First-principles data

IrGe (Pnma) was studied in DFT (r2SCAN), where its average volume per atom equals 16 Å³ per atom. Measurements on IrGe (Pnma) find a volume of 15.37 Å³/atom (diffraction).
Within DFT (r2SCAN), TaTi3C3 (Cmcm) ((010) in-plane biaxial strain of -0.8%) is found to have an average volume per atom of 11 Å³ per atom.
Sn3In3Ni4Sb2 (R3m) was studied in hybrid DFT (HSE06), where its average volume per atom equals 20 Å³ per atom.
ReAgO4 (I41cd) was studied in DFT-PBEsol, where its average volume per atom equals 17 Å³ per atom. In experiments on ReAgO4 (I41/a), the volume is 14.18 Å³/atom (297 K, diffraction).
SnZrCa2S6 (P21/c) ((001) in-plane biaxial strain of -0.8%) was studied in DFT-PBEsol, where its average volume per atom equals 21 Å³ per atom.
AuBaGe3 (I4mm) was studied in SOGGA11, where its average volume per atom equals 23 Å³ per atom.
Within PET-OMat-S (machine-learned potential), Pd2PtAuZn (Cmcm) is found to have an average volume per atom of 15 Å³ per atom.
Sn3Co2 (R-3c) was studied in PET-OMat-S (machine-learned potential), where its average volume per atom equals 20 Å³ per atom.
Al4Cu2Co (C2/m) ((001) in-plane biaxial strain of +2%) was studied in DFT (r2SCAN), where its average volume per atom equals 13 Å³ per atom.
Within DFT-PBEsol, AlInZn3Se6 (R3) is found to have an average volume per atom of 24 Å³ per atom.
Within DFT (r2SCAN), Co2RuMgC (P4/mmm) ((001) in-plane biaxial strain of -3%) (remark: doubtful) is found to have an average volume per atom of 11 Å³ per atom.
Al (Fm-3m) was studied in WC, where its average volume per atom equals 16 Å³ per atom. Experimentally, Al (Fm-3m) has a volume of 16.41 Å³/atom (diffraction).